## Zn2OSe [P-6m2], at 6 GPa
GGA-PBE results
volume: 17.1 Å^3/atom

## GeN8Sn5 [#82]
GGA-PBE results
remark: doubtful: the gap is so narrow that the bands may be inverted
electron band mass: 0.11 m0

## CdHgZnS3 [P3m1], +2% biaxial strain in the (0001) plane, other dimensions held
PBE0@PBE results
theoretical direct band gap: 2.008 eV

## MoS4W [#187]
GFN1-xTB (tight binding) results
remark: doubtful: it relaxed to a cell whose proportions differ from the given one's by over 8%
volume: 17.3 Å^3/atom

## Hf2N2O [#8], +4.5% [010]/[100] shear strain
GGA-PBEsol results
average nearest-neighbor distance ⟨dNN⟩: 2.092 Å
smallest first-neighbour distance of hafnium: 2.030 Å
longest Hf bond length in the first coordination shell: 2.670 Å

## GaSeTeTl [#99]
optB88-vdW results
DOS within ~0.2 eV of EF: 0.414 states/eV per atom
average Fermi velocity: 6.367 10⁵ m/s

## Au2Mn3PtSb3 [#156], lattice fixed to that of Mn3PtNi2Sb3
GGA-PBEsol results
net magnetic moment μ: 1.43 μB/atom

## CuGaSeTe [#9], (100) in-plane biaxial strain of +2%
GGA-PBE results
lattice parameter along the a axis: 8.317 Å
lattice constant b: 8.496 Å
lattice parameter c: 7.300 Å
volumetric mass density: 5.399 g/cm^3
average nearest-neighbor distance ⟨dNN⟩: 2.515 Å
smallest first-neighbour distance of copper: 2.461 Å

## C3Ta2Zr [#71]
GGA-PBE results
volume: 11.7 Å^3/atom

## CoNi2RuSi4Zr2 [#21]
PET-OMat-S (machine-learned potential) results
ΔEf: -0.78 eV atom⁻¹

## GaNbO4 [#65], (001) in-plane biaxial strain of +1.5%
GGA-PBE results
longest O bond length in the first coordination shell: 2.144 Å
strain along the (001) plane normal: -0.706 %

## Br4CuNa3 [#215]
GGA-PBE results
ΔEf: -1.25 eV atom⁻¹

## TiNi [Pmma], at 9 GPa
SCAN results
volume: 12.6 Å^3/atom
experimental value: TiNi (P21/m) at ambient pressure: volume 13.73 Å³/atom (diffraction)

## Al4CdO8Zn [#216]
rSCAN results
remark: doubtful: it includes the strain energy of another functional's geometry
ΔEf: -2.78 eV atom⁻¹

## GdLaAg4Sn4 [P4mm], +2% biaxial strain in the (110) plane
GGA-PBEsol results
volume: 24.0 Å^3/atom

## Ta2NbCrN4 [P3m1], -0.75% biaxial strain in the (11-20) plane
SevenNet-0 (machine-learned potential) results
remark: doubtful: it relaxed to a cell whose proportions differ from the given one's by over 8%
energy relative to the unstrained structure: 0.971 meV per atom
average in-plane stress (σxx + σyy)/2 (tensile > 0): -1.711 GPa

## B6La [#221]
GGA-PBEsol results
ΔEf: -0.56 eV atom⁻¹
experimental value: formation enthalpy -400.4 kJ/mol (298 K, solution calorimetry in Pt)

## CuNaS3Th [#63]
SevenNet-0 (machine-learned potential) results
isotropic shear modulus μ (Hill approximation): 13.46 GPa
isotropic Young's modulus in the Voigt–Reuss–Hill (VRH) scheme: 35.76 GPa
Voigt-Reuss-Hill Poisson ratio ν_VRH: 0.328
polycrystalline longitudinal sound velocity: 3.245 km/s
transverse wave speed cT in a polycrystalline solid: 1.640 km/s
Debye temperature from elastic constants: 192.7 K

## S3TeZn4 [#8]
PBE+D3(BJ) results
remark: without LO-TO splitting
highest-frequency Γ mode without LO–TO splitting: 313 cm⁻¹

## CoPt2RuSi4 [#6]
r²SCAN results
smallest first-neighbour distance of silicon: 2.291 Å
longest Si bond length in the first coordination shell: 2.872 Å

## MnZn3 [#221]
PET-OMat-S (machine-learned potential) results
remark: not the ground state; without LO-TO splitting
highest-frequency Γ mode without LO–TO splitting: 253 cm⁻¹

## B4CoNi2Ru [#6]
GGA-PBE results
DOS within ~0.2 eV of EF: 0.405 states/eV per atom

## O8Si3Ti [#71]
GGA-PBE results
volume: 8.7 Å^3/atom

## Co2Pd [P-3m1], -3% biaxial strain in the (0001) plane
r²SCAN results
DOS within ~0.2 eV of EF: 0.762 states/eV per atom
average Fermi velocity: 4.187 10⁵ m/s
spin polarisation near the Fermi level: -59.94 %
largest local spin magnetic moment μ_spin: 1.995 Bohr magnetons
energy relative to the unstrained structure: 32.86 meV per atom
average in-plane stress (σxx + σyy)/2 (tensile > 0): -15.07 GPa

## perovskite KO3Ta
GW (G0W0@PBE) results
theoretical bandgap: 3.41 eV
experimental value: band gap 3.5 eV (n-type)

## AlGaO6Sc2 [#8], (010) in-plane biaxial strain of -1.2%
rSCAN results
remark: doubtful
direction-averaged hole mass mh (harmonic mean): 1.789 m0

## N4NbTi3 [#123], -1.2% [110] uniaxial strain
GFN1-xTB (tight binding) results
energy relative to the unstrained structure: 1.230 meV per atom
axial stress under uniaxial loading (tensile positive): -4.222 GPa

## MoRh [#123]
MACE-MPA-0 (machine-learned potential) results
volume: 14.8 Å^3/atom

## Hf2O10SnZr2 [#166]
r²SCAN results
electron band mass: 1.97 m0

## CdS3Se2Zn4 [#160]
GGA-PBEsol results
lowest zone-centre optic mode frequency (negative when imaginary): 35.89 cm⁻¹

## GeIn2O7Si [#8]
HSEsol results
theoretical bandgap: 4.15 eV

## Cd2Pb3Se5 [#12]
r²SCAN results
smallest first-neighbour distance of cadmium: 2.767 Å
longest Cd bond length in the first coordination shell: 3.038 Å